Calculated properties

1. cubic InCo2Sc (space group Fm-3m, cubic): HSE06 hybrid DFT E_f -0.1 eV/atom
2. Ta3P5 (space group Cmcm), +3% biaxial strain in the (010) plane: PET-MAD-S 1.6 (machine-learned potential) average volume per atom 20 Å³ per atom
3. trigonal Zn4BeMgSe6 (space group P3m1, trigonal): LAK (remark: doubtful: it includes the strain energy of another functional's geometry) E_f -0.9 eV/atom
4. tetragonal GaCu8 (space group I4/mmm, tetragonal): GGA-PBEsol (remark: without LO-TO splitting) highest optical phonon frequency at Γ 226 cm^-1
5. tetragonal NiRu2W (space group P4/mmm, tetragonal): r²SCAN+rVV10 average volume per atom 13 Å³ per atom
6. tetragonal GaIn2P3 (space group I-4m2, tetragonal), -2.25% biaxial strain in the (001) plane: LDA (VWN) theoretical energy gap 0.6 eV
7. tetragonal zirconium monosulfide (space group P4/nmm, tetragonal), +2% biaxial strain in the (001) plane, other dimensions held: GGA-PBEsol (remark: doubtful) near-Fermi-level density of states (DOS, window half-width ≈ 0.2 eV) 0.665 states/eV per atom, avg. Fermi velocity v_F 5.280 10⁵ m/s
8. tetragonal GaZn2Nb (space group P4/mmm, tetragonal), -1.5% uniaxial strain along [100]: PET-OMat-S (machine-learned potential) E(ε) − E(0) 1.937 meV per atom, σ (uniaxial, tension positive) -2.629 GPa
9. trigonal Sn2PbBa3O9 (space group P-3m1, trigonal): SevenNet-0 (machine-learned potential) average volume per atom 15 Å³ per atom
10. monoclinic RhV (space group P2/m, monoclinic): PET-OMat-S (machine-learned potential) average volume per atom 14 Å³ per atom [measured: RhV (P4/mmm): volume 13.58 Å³/atom (diffraction)]
11. rhombohedral scandium trichloride (space group R-3, rhombohedral): SCAN+rVV10 average volume per atom 25 Å³ per atom [measured: volume 26.11 Å³/atom (293 K, diffraction)]
12. CeIr (space group P63/mmc): GGA-PBEsol E_f -0.7 eV/atom
13. orthorhombic Y3CdN (space group Pmmm, orthorhombic): HSE06 hybrid DFT E_f -0.8 eV/atom
14. orthorhombic GaFe2B2 (space group Cmmm, orthorhombic): DFT-LDA near-Fermi-level density of states (DOS, window half-width ≈ 0.2 eV) 0.598 states/eV per atom, spin polarisation of the electronic states near the Fermi level -12.58 %, maximum atom-resolved spin moment 1.182 μ_B
15. triclinic Tl4H4Te3Se (space group P1, triclinic): rVV10 (remark: doubtful: it relaxed to a cell whose proportions differ from the given one's by over 8%) Γ-point frequency of the computational cell's topmost phonon branch 4218 cm^-1, mixing energy relative to TlHSe and TlHTe in the P-1 structure 2.680 meV per atom
16. monoclinic Pd4YNdLa2 (space group Cm, monoclinic): PET-OMat-S (machine-learned potential) E_f -0.8 eV/atom